Crystal, Space group, Case, Functional, Result, measured
CaAl2O4, P21/m, -, DFT-HSE06, lattice parameter a 5.548 angstrom; lattice constant b 3.767 angstrom; c-axis length 7.044 angstrom; volumetric mass density 3.637 g/cc; mean nearest-neighbour (NN) spacing 1.944 angstrom; conventional-cell β 101.4 degrees, "a = 5.556, b = 3.763, c = 7.056 Å (on the paper's own axes); CaAl2O4 (P21/c): density 2.98 g/cm³"
HgGeS, P3m1, biaxially strained by -1.2% in the (0001) plane, r²SCAN+rVV10, lattice parameter a 3.397 angstrom; c-axis length 7.413 angstrom; volumetric mass density 6.843 g/cc; mean nearest-neighbour (NN) spacing 2.726 angstrom; minimum first-shell coordination distance d_min of Ge 2.390 angstrom; longest Ge bond length in the first coordination shell 2.390 angstrom, -
HfZrO4 (HZO), P-4m2, at p = 2.5 GPa, DFT-r2SCAN, lattice parameter a 3.570 angstrom; c-axis length 5.168 angstrom; volumetric mass density 8.411 g/cc; mean nearest-neighbour (NN) spacing 2.063 angstrom; minimum first-shell coordination distance d_min of Zr 2.069 angstrom; longest Zr bond length in the first coordination shell 2.069 angstrom, -
Al5AsSb4, R3m, uniaxial strain ∥ [1-100]: +1%, DFT-HSE06, lattice parameter a 4.324 angstrom; c-axis length 52.55 angstrom; volumetric mass density 4.106 g/cc; mean nearest-neighbour (NN) spacing 2.607 angstrom; minimum first-shell coordination distance d_min of As 2.472 angstrom; longest As bond length in the first coordination shell 2.596 angstrom, -
SnGeSi4, P3m1, -, DFT-r2SCAN, lattice parameter a 4.002 angstrom; c-axis length 9.844 angstrom; volumetric mass density 3.693 g/cc; mean nearest-neighbour (NN) spacing 2.410 angstrom; minimum first-shell coordination distance d_min of Si 2.342 angstrom; longest Si bond length in the first coordination shell 2.592 angstrom, -
InAl3P3Sb, Pmm2, biaxially strained by +3% in the (001) plane, DFT-HSE06, lattice parameter a 4.186 angstrom; lattice constant b 4.187 angstrom; c-axis length 11.14 angstrom; volumetric mass density 3.491 g/cc; mean nearest-neighbour (NN) spacing 2.475 angstrom; minimum first-shell coordination distance d_min of Sb 2.628 angstrom, -
InGa2B2P5, R3m, at p = 1.5 GPa, DFT-r2SCAN, lattice parameter a 3.637 angstrom; c-axis length 45.72 angstrom; volumetric mass density 4.097 g/cc; mean nearest-neighbour (NN) spacing 2.142 angstrom; first-shell ⟨d⟩ at the P site 2.215 angstrom, -
CaPbF6 (calcium hexafluoroplumbate), Fm-3m, at p = 6 GPa, DFT-r2SCAN, lattice parameter a 8.383 angstrom; volumetric mass density 4.073 g/cc; mean nearest-neighbour (NN) spacing 2.049 angstrom; minimum first-shell coordination distance d_min of F 2.034 angstrom; longest F bond length in the first coordination shell 2.158 angstrom; volume strain εV -8.063 %, CaPbF6 (Fm-3m) at ambient pressure: a = 8.476 Å (diffraction)
Fr5CuO2Te, P4/mmm, -, DFT-HSE06, lattice parameter a 6.108 angstrom; c-axis length 9.731 angstrom; volumetric mass density 6.122 g/cc; mean nearest-neighbour (NN) spacing 2.760 angstrom; minimum first-shell coordination distance d_min of Cu 1.799 angstrom; longest Cu bond length in the first coordination shell 1.799 angstrom, -
wurtzite BP, P63mc, +1.6% uniaxial strain along [0001], DFT-r2SCAN, lattice parameter a 3.186 angstrom; c-axis length 5.375 angstrom; volumetric mass density 2.937 g/cc; mean nearest-neighbour (NN) spacing 1.961 angstrom; minimum first-shell coordination distance d_min of B 1.961 angstrom; longest B bond length in the first coordination shell 2.006 angstrom, "unstrained BP (cubic, F-43m): density 2.9 g/cm³ (298 K)"
B2NP, P-4m2, at p = 6 GPa, DFT-r2SCAN, lattice parameter a 2.880 angstrom; c-axis length 8.102 angstrom; volumetric mass density 3.291 g/cc; mean nearest-neighbour (NN) spacing 1.737 angstrom; minimum first-shell coordination distance d_min of N 1.661 angstrom; longest N bond length in the first coordination shell 1.675 angstrom, -
tetragonal CHN, -, at p = 4.5 GPa, HSE06+D3, lattice parameter a 3.825 angstrom; c-axis length 4.132 angstrom; volumetric mass density 1.484 g/cc; mean nearest-neighbour (NN) spacing 1.104 angstrom; minimum first-shell coordination distance d_min of C 1.082 angstrom; longest C bond length in the first coordination shell 1.148 angstrom, "CHN (phase I (tetragonal, high-temperature), I4mm) at ambient pressure: a = 4.63, c = 4.34 Å (diffraction)"
SnSi3, Pmmn, -, DFT-r2SCAN, lattice parameter a 4.031 angstrom; lattice constant b 8.082 angstrom; c-axis length 5.741 angstrom; volumetric mass density 3.604 g/cc; mean nearest-neighbour (NN) spacing 2.401 angstrom; minimum first-shell coordination distance d_min of Sn 2.562 angstrom, -
TaSe2H, Cm, -, HSE06+D3, lattice parameter a 3.398 angstrom; c-axis length 20.26 angstrom; volumetric mass density 8.361 g/cc; mean nearest-neighbour (NN) spacing 2.291 angstrom; average bond length from Ta to its 3 closest atoms 1.962 angstrom, -
cubic lithium antimonide, -, -, DFT-HSE06, lattice parameter a 6.513 angstrom; volumetric mass density 3.428 g/cc; mean nearest-neighbour (NN) spacing 2.820 angstrom; minimum first-shell coordination distance d_min of Sb 2.820 angstrom; longest Sb bond length in the first coordination shell 2.820 angstrom, "a = 6.559 Å (β, cubic, high-temperature phase), density 3.34 g/cm³ (β, BiF3 type, X-ray density)"
Zr3S2Se4, R3, at p = 0.5 GPa, r²SCAN+D3(BJ), lattice parameter a 6.472 angstrom; c-axis length 18.05 angstrom; volumetric mass density 4.974 g/cc; mean nearest-neighbour (NN) spacing 2.613 angstrom; minimum first-shell coordination distance d_min of Zr 2.557 angstrom; longest Zr bond length in the first coordination shell 2.692 angstrom, -